Calculated properties

mBJ gives NaLaPb2O6 (space group I-42m) an electron effective mass of 0.25 m₀.

DFT (PBEsol) predicts that Ca2CdSb (space group Amm2) has a ρ of 4.520 g/cm³, an average nearest-neighbor distance of 3.089 Å, a lattice constant a of 4.493 Å, a b-axis lattice constant of 4.440 Å, a lattice constant c of 11.58 Å and an average Cd-site bond length (9 nearest neighbors) of 3.204 Å.

DFT (PBEsol) gives CuPt-type In0.5Ga0.5As (+1.2% biaxial strain in the (0001) plane) an atomic volume of 26.0 Å³/atom.

WC predicts that TaNbAs2 (space group R-3m) (remark: doubtful: it includes the strain energy of another functional's geometry) has a formation energy of -0.12 eV/atom.

PET-OMat-S (machine-learned potential) gives SrIn2S4 (space group Cccm) (+1.5% shear strain between [010] and [100]) a strain energy per atom of 0.301 meV/atom and a shearing stress (τ) of 0.238 GPa.

DFT (PBE) predicts that ordered Ba0.5Sr0.5Zr0.5Ti0.5O3 (space group P4_2/m) (remark: doubtful: it includes the strain energy of another functional's geometry) has a formation energy of -3.17 eV/atom.

r2SCAN+D3(BJ) predicts that ordered Sn0.1Ge0.9 (space group Imm2) (at 2 GPa) has a calculated direct gap E_g,dir of 0.247 eV. Measurements on Sn0.1Ge0.9 (alloy, Fd-3m) find a smallest direct gap of 0.53 eV (film, 59 nm, 82 K, photovoltage spectroscopy).

DFT (PBEsol) predicts that ordered Ba0.5Ca0.5CrO3 (space group P4/mmm) (-3% biaxial strain in the (001) plane) (remark: not the ground state) has an atomic volume of 10.8 Å³/atom.

SCAN predicts that ordered HgS0.5Te0.5 (space group P3m1) has an atomic volume of 29.9 Å³/atom.

DFT (PBE) predicts that Ti4WCN4 (space group Imm2) has a formation energy of -1.22 eV/atom.

PET-OMat-S (machine-learned potential) gives epsilon-Ti2N (space group P42/mnm) (+1% biaxial strain in the (001) plane, other dimensions held) a strain energy per atom of 3.873 meV/atom and a mean in-plane stress σ_∥ (positive = tensile) of 4.686 GPa.

PBE+D3(BJ) predicts that BiSb3Te6 (space group R3m) (+1.5% biaxial strain in the (0001) plane, other dimensions held) has an average nearest-neighbor distance of 3.069 Å, a minimum first-shell coordination distance d_min of Bi of 3.077 Å and a longest Bi bond length in the first coordination shell of 3.252 Å.

rev-vdW-DF2 gives rock-salt GeC (space group Fm-3m) an atomic volume of 10.5 Å³/atom.

GFN1-xTB (tight binding) gives CuPt-ordered Ga0.5Al0.5As (-0.75% uniaxial strain along [0001]) (remark: without LO-TO splitting) a highest Γ-point phonon frequency of 327 cm⁻¹.

DFT (PBE) predicts that AuIn3Sn4 (space group C2/m) has a density of states within about 0.2 eV of the Fermi energy of 0.473 states/eV per atom.

HSE06@PBE predicts that GeSi2N4 (space group P2_1/m) (+1.6% uniaxial strain along [010], other dimensions held) has a calculated band-gap energy of 4.98 eV.

DFT (PBEsol) gives AgCuO (space group Cmcm) (+3% biaxial strain in the (100) plane, other dimensions held) an electron effective mass of 5.28 m₀.

HSE06@PBE predicts that a two-dimensional structure of WSeTe (+1% uniaxial strain along a shortest lattice vector, other dimensions held) has an IP of 4.95 eV.

DFT (PBEsol) gives BaSrTiSnO6 (space group F-43m) a formation energy of -2.78 eV/atom.

PBE0 gives CuGaW2O8 (space group C2/c) a calculated direct gap E_g,dir of 2.618 eV.

PET-OMAD-S+D3(BJ) (machine-learned potential) gives 2H-CuGaO2 (+1% biaxial strain in the (0001) plane) a min. optical phonon freq. at Γ (imag. as negative) of 44.00 cm⁻¹.

DFT (LDA) gives SiC (space group Pmma) (remark: without LO-TO splitting) a highest Γ-point phonon frequency of 1015 cm⁻¹. Measurements on SiC (3-layer polytype, F-43m) find a highest zone-centre phonon of 795 cm⁻¹ (Raman).

WC gives TaVC2 (space group P4/mmm) a formation energy of -0.53 eV/atom.

DFT (PBEsol) predicts that Al3GaP4 (space group P-43m) (-0.75% uniaxial strain along [001]) (remark: without LO-TO splitting) has a highest Γ-point phonon frequency of 435 cm⁻¹.